Computed values

DFT (LDA) predicts that B1 Br1 H5 N1 (Cmc2$_{1}$, orthorhombic) (remark: doubtful) has a directional harmonic mean hole mass ⟨1/m$_{h}$*⟩⁻¹ of 1.468 mₑ.

DFT (r2SCAN) predicts that Al1 Pt1 Rh1 Ru1 (F$\bar{4}$3m, cubic) (on the lattice of RuPtNiAl) (remark: doubtful: the average over energy may be far from the value at the Fermi level itself, and can even change the other way) has a mean density of states in a window of roughly ±0.2 eV centred on E$_{F}$ of 1.316 states/eV per atom.

LDA+U gives SnVF5 (Immm) (spins alternating (110) planes) a magnetic moment of 0.00 μ_B/atom.

DFT-PBEsol predicts that ordered W$_{0.75}$Mo$_{0.25}$N (Fmm2, orthorhombic) has a volume per atom of 10.0 Å³/atom.

PET-OMat-S (machine-learned potential) gives Co3 Fe1 Mn1 Ni2 Pd1 (C2/m, monoclinic) a modulus of rigidity (Hill average) of 77.97 GPa, a Hill-averaged Young's modulus of 202.5 GPa, a maximum phonon frequency at Γ (simulation cell) of 300.0 cm-1, a relative energy E$_{rel}$ (reference: P$\bar{1}$ ordering) of -2.984 meV/atom, a ν$_{H}$ of 0.299 and a longitudinal sound speed in the polycrystalline material of 5.494 km/s.

DFT (r2SCAN) gives Nb4MoGe3 (I4/mcm) a bulk elastic modulus of 200 GPa.

DFT (r2SCAN) gives SrMgSn2O6 (R3) a theoretical electronic band gap of 3.01 eV.

When unstrained Al2 As3 Na2 (P21/c) is measured, the volume is 22.70 Å³/atom (diffraction). DFT-PBEsol gives Al2 As3 Na2 (P2$_{1}$/c, monoclinic) (+1.2% biaxial strain in the (010) plane) a volume per atom of 22.8 Å³/atom.

DFT-PBEsol gives Ca2 La1 Pb3 Pd1 Pt2 (Amm2, orthorhombic) (remark: without LO-TO splitting) a maximum zone-center phonon frequency (no LO-TO splitting) of 183 cm-1.

hybrid DFT (HSE06) gives Lu2 Mg2 O5 (P6$_{3}$/mmc, hexagonal) a theoretical electronic band gap of 4.35 eV.

SCAN+rVV10 gives WMo2CrC4 (Imm2) (Imm2 order with 67% unlike pairs) a mean density of states in a window of roughly ±0.4 eV centred on E$_{F}$ of 0.244 states/eV per atom.

PET-OMat-S (machine-learned potential) predicts that C3 Cr2 Hf2 (R3m, rhombohedral) has an E$_{form}$ of -0.38 eV/atom.